First-principles data

crystal	space group	case	experimental value	functional	remark	result
trigonal KSr₂Ta₃O₉	P3̄m1	-	-	r2SCAN	-	polarised reflectance contrast ΔR at 633 nm 1 points; mean imaginary relative permittivity ε″ due to interband transitions in the 800–2500 nm range 0.4; ⟨σ_abs⟩/V over the 700–1350 nm band for a small sphere in H₂O 56.9 μm² per μm³; ⟨σ_abs⟩/V over the 400–700 nm band for a small sphere in H₂O 4.8 μm² per μm³
triclinic Sn₁₇Te₇S₂₄Cl₂₀	P1	gap: HSE06, wavelength: 193, period: 100, width: 30, height: 150	-	r2SCAN+rVV10 with the gap of HSE06, with independent particles	-	Re(ñ) of the film at 193 nm 2.20; imaginary refractive index k of the film at 193 nm 1.40
monoclinic molybdic anhydride	C2	-	MoO3 (molybdite, Pnma): density = 4.71 g/cm³ (299 K, X-ray density)	rev-vdW-DF2	-	ρ 4.37 g/cc
tetragonal magnesium silicon nitride	P4₁2₁2	-	-	r2SCAN	-	atomic volume 10.8 Å³/atom
hexagonal zinc telluride	P6₄22	-	-	r2SCAN+rVV10	-	max. AOFM for longitudinal acoustic waves 9.73 10⁻¹⁵ s³/kg; maximum n⁷p²/(ρv) for Brillouin scattering 247 10⁻⁹ m² s/kg; mean refractive index change per unit pressure -5.91 10⁻³ per GPa; highest photoelastic stress coefficient 17.25 per TPa
tetragonal TiVO₄	I4₁md	-	-	r2SCAN+U	the magnetic order is undecided	highest magnetic moment on any atom 0.82 Bohr magnetons; saturation magnetic polarisation Js 0.19 T; energy gain of the FM state over the most stable alternative spin configuration 1 meV per magnetic atom
cubic Ba₃Nb₄O₁₂	Im3̄m	-	-	r2SCAN+rVV10	-	ρ 6.13 g/cc; decomposition energy ΔEd (compound minus competing phases) 13 meV/atom; cohesive energy 6.75 eV atom⁻¹; DOS at the Fermi level 0.19 per eV per atom
rhombohedral scandium orthoaluminate	R3̄	-	-	G0W0@r2SCAN, with spin-orbit coupling where it matters, at 300 K	-	valence-band density of states mass from G₀W₀ 9.86 m_0
monoclinic B₃O₂F₅	P2₁	-	-	r2SCAN	-	net magnetization 0.00 Bohr magnetons per atom
tetragonal Ge₂Si	P4₂/ncm	-	-	r2SCAN, on the structure from r2SCANh	-	ε∞ (r2SCAN) 13.17
hexagonal TaWC₂	P6̄m2	-	-	r2SCAN	-	r.m.s. velocity on the Fermi surface 4.50 10⁵ m/s; unscreened plasma frequency along a 5.15 eV; unscreened plasma frequency along b 5.15 eV; ωp (E ∥ c) 2.95 eV
rutile GeO2	P42/mnm	temperature: 300	GeO2 (P42/mnm): thermal conductivity = 52.9 W/(m K) (film, 1100 nm, along c, 300 K, time-domain thermoreflectance)	Boltzmann equation in r2SCAN	-	Tr(κL)/3 at room temperature from DFT (r2SCAN) and the Boltzmann transport equation 46.76 W/mK; lattice thermal conductivity along the least conductive direction at room temperature (r2SCAN) 39.0 W/mK; r2SCAN Boltzmann-transport lattice thermal conductivity anisotropy (highest/lowest direction) at room temperature 1.59; ⟨Γ/ω⟩ (phonon BTE, r2SCAN, 300 K) 0.86 %; Wigner coherence term as a fraction of the total lattice thermal conductivity at room temperature (r2SCAN, Boltzmann transport) 0.56 %
rhombohedral Li₂Nb₄O₁₁	R3c	-	-	HSE06	-	E_form -2.66 eV atom⁻¹
(011̄2)-oriented rhombohedral Y₄Rh₃PtSbTe₃ surface	R3m	-	-	r2SCAN+rVV10	may be polar	surface energy γ 1.26 J m⁻²
tetragonal Si₃C	P4̄m2	-	-	r2SCAN+rVV10	-	hyperbolic bandwidth 0.00 eV; C* value in CIELAB colour space 5; L* 62; a* 1; CIE b* -5; plasma energy (minimum over polarisation directions) 1.20 eV
(101̄7)-oriented rhombohedral Rb₂BrCl₅ surface	R3̄m	-	-	r2SCAN+rVV10	-	surface energy γ 0.27 J m⁻²
orthorhombic MgNiB₄	Cmmm	-	-	r2SCAN	-	E_form -0.18 eV atom⁻¹
tetragonal K₄TeO₅	I4	-	-	r2SCAN	or more	effective hole mass mh* along the direction of smallest mass 50.00 m_0; largest principal effective mass of holes 50 m_0
tetragonal Li₃PtGe₂	I4₁/amd	-	-	phonons alone in r2SCAN, at 300 K	-	mean free path of conduction electrons at room temperature with the r2SCAN meta-GGA 7.5 nm
tetragonal Ca₆BiS₂ClF₁₀	I4mm	-	-	HSE06 with spin-orbit coupling	-	HSE06 spin splitting at the conduction band minimum 17 meV; coefficient of the k-linear term in the conduction-band-edge spin splitting calculated with HSE06 1.08 eV Å; Rashba contribution to the spin texture at the conduction band edge (HSE06) 5 %; proportion of conduction band edge spin polarization along one axis, HSE06 hybrid functional 71 %; overall weight of one spin axis in the CB-edge spin texture with the HSE06 hybrid functional 50 %; valley splitting at the valence band maximum (HSE06) 0.000 meV
BeB2S4	I-4	-	-	HSE06	-	calculated energy band gap 3.27 eV
(101̄3)-oriented hexagonal YMnCo₄ surface	P6₃mc	-	-	r2SCAN	-	surface energy γ 1.92 J m⁻²
(013)-oriented orthorhombic TaVNiB₂ surface	Imm2	no spin	-	r2SCAN	-	surface energy γ 3.48 J m⁻²
rhombohedral GaGe₂AsTe₆	R3	-	-	HSE06	-	calculated energy band gap 0.89 eV
monoclinic Tl₄Si₂Te₅Se	C2	-	-	r2SCAN+rVV10	-	E_form -0.27 eV atom⁻¹
Ga3AlSb4	P-43m	-	-	r2SCAN+rVV10	-	net magnetization 0.00 Bohr magnetons per atom
tetragonal CaZr₂MoIn₂	P4/mmm	-	-	PBEsol	-	bulk modulus B0 82 GPa
pyrochlore samarium zirconate	-	temperature: 300	-	Boltzmann equation in r2SCAN	-	average frequency-normalised phonon broadening at room temperature at the r2SCAN level 9.8 %
LaNiBi	F-43m	temperature: 900, bands: hse06, carriers: electrons, doping: 19	-	strained cells' levels (r2SCAN, without spin-orbit coupling)	-	electron deformation potential 0.9 eV
TiNbRu4Ga2	P4/mmm	-	-	PBEsol	-	atomic volume 14.0 Å³/atom
(112̄)-oriented monoclinic Sr₈BiSb₃Se₂ surface	C2	-	-	r2SCAN+rVV10	may be polar	surface energy γ 0.68 J m⁻²
BeWN2	R3m	-	-	HSE06	-	calculated energy band gap 1.88 eV